Calculated properties

compound; space group; functional; result; experiment
ScZrSi₂Bi₂; P4mm, No. 99; DFT-PBEsol; lowest zone-center optical phonon frequency (negative if imaginary) 78.92 cm^-1; -
PbO₂; Pnnm, No. 58; HISS; average volume per atom 13.4 Å³ per atom; PbO2 (P42/mnm): volume = 13.87 Å³/atom (diffraction)